## Li3NaSe2 [P-4m2, #115]
DFT-r2SCAN results
mean atomic volume: 20.0 A^3/atom

## HgS2Se3Zn4 [R3m, #160]
DFT (LDA) results
mean atomic volume: 21.7 A^3/atom

## CsCl-type LiPd [Pm-3m], +1% biaxial strain in the (111) plane
PET-MAD-S 1.6 (machine-learned potential) results
mean atomic volume: 13.2 A^3/atom
measured: unstrained LiPd (Pm-3m): volume = 13.19 Å³/atom (diffraction)

## CuPdV3 [I4mm, #107]
DFT-r2SCAN results
mean atomic volume: 13.2 A^3/atom